{"compound": "alpha-N", "space_group": "Pa-3, #205", "system": "at 1 GPa", "experiment": "N2 (Pa-3) at ambient pressure: highest zone-centre phonon = 2328 cm⁻¹ (Raman)", "method": "vdW-DF-cx", "remark": "without LO-TO splitting", "highest zone-center phonon [cm-1]": 2267}
{"compound": "cubic antiperovskite OSnSr3", "method": "HSE06", "volume [Å³/atom]": 27}
{"compound": "Br2Cl2Cs2Pt", "space_group": "Pmm2, #25", "system": "-1% biaxial strain in the (001) plane", "method": "HSE06", "computed band gap [eV]": 3.4}
{"compound": "AsFNa2Sr", "space_group": "P4/mmm, #123", "method": "PBEsol", "remark": "doubtful: two programs disagree under PBEsol", "lowest optical phonon at the zone centre (negative if imaginary) [cm⁻¹]": 57.71}
{"compound": "Sr2AlO3H", "space_group": "I4mm", "system": "at 12 GPa", "method": "PET-OMat-S (machine-learned potential)", "volume [Å³/atom]": 12}
{"compound": "Ir5Ni", "space_group": "P4/mmm, #123", "system": "+2% biaxial strain in the (110) plane", "method": "r2SCAN", "lowest optical phonon at the zone centre (negative if imaginary) [cm⁻¹]": 67.94}
{"compound": "InNY3", "space_group": "Pm-3m, #221", "method": "PET-OMat-S (machine-learned potential)", "bulk modulus [GPa]": 86}
{"compound": "Cd3Hg2SeTe4", "space_group": "R3m, #160", "method": "HISS", "volume [Å³/atom]": 33}
{"compound": "Ru2NiAl2", "space_group": "I4mm", "method": "HISS", "computed band gap [eV]": 0.0}
{"compound": "O6ScY3", "space_group": "R-3, #148", "system": "+2% uniaxial strain along [11-20]", "method": "PBEsol", "energy relative to the unstrained cell [meV/atom]": 3.183, "uniaxial stress, positive in tension [GPa]": 3.691}
{"compound": "AsB4N2P", "space_group": "R3m, #160", "system": "-1% uniaxial strain along [0001]", "method": "HSE06", "computed band gap [eV]": 0.7}
{"compound": "HfLaO6Sr2", "space_group": "C2/m, #12", "method": "HSE06", "remark": "doubtful: a missing or small moment may come from starting with too little spin, or none", "density of states within about 0.4 eV of the Fermi level [states/eV per atom]": 0.777}